Simulation summary

Crystal  Symmetry  System  Method  Remark  Result  lab value
rutile GeO2  P42/mnm  Be substituting for Ge, 1 in 16  SCAN+rVV10  -  computed largest Eg near the Fermi energy 2.574 eV; computed energy gap between occupied and unoccupied states 0.000 eV  undoped GeO2 (rutile, P42/mnm): band gap 4.68 eV
triclinic Cd2ZnTe3  P1  neutral Cu interstitial, supercell size: 36 atoms  HSE06 hybrid DFT  -  computed largest Eg near the Fermi energy 1.469 eV; computed energy gap between occupied and unoccupied states 0.000 eV  -
orthorhombic MgZnO2  Pmc21  substitutional F on the O site (next to 3 Mg and 1 Zn), 1 of 16 replaced  HSE06 hybrid DFT  -  computed largest Eg near the Fermi energy 2.741 eV; computed energy gap between occupied and unoccupied states 0.000 eV  Mg0.5Zn0.5O (alloy): band gap 4.5 eV (film)
triclinic Cs2Ba3Cu2Sb2S10  P-1  -  DD-r²SCANH  -  computed largest Eg near the Fermi energy 3.163 eV; computed energy gap between occupied and unoccupied states 3.163 eV  -
triclinic SeS  P1  substitutional As on the Se site (site 1 of 3), 1 of 12 replaced  r²SCAN+D3(BJ)  doubtful: a missing or small moment may come from starting with too little spin, or none  computed largest Eg near the Fermi energy 1.060 eV; computed energy gap between occupied and unoccupied states 0.000 eV  -
double perovskite Ca2MnWO6  -  -  HSE06 hybrid DFT  not the ground state  computed largest Eg near the Fermi energy 2.369 eV; computed energy gap between occupied and unoccupied states 2.369 eV; largest single-site spin moment (m_max) 4.370 μB  ordered moment 4.91 μB (for Mn, 1.9 K, neutron powder diffraction)
rhombohedral Ca3MoO6  R-3  -  DD-r²SCANH  -  computed largest Eg near the Fermi energy 5.143 eV; computed energy gap between occupied and unoccupied states 5.143 eV  -
orthorhombic Pb8S7Se  Cmmm  neutral antisite Se on the S sublattice (site 3 of 3), supercell size: 32 atoms  PBE0  -  computed largest Eg near the Fermi energy 1.221 eV; computed energy gap between occupied and unoccupied states 1.221 eV  -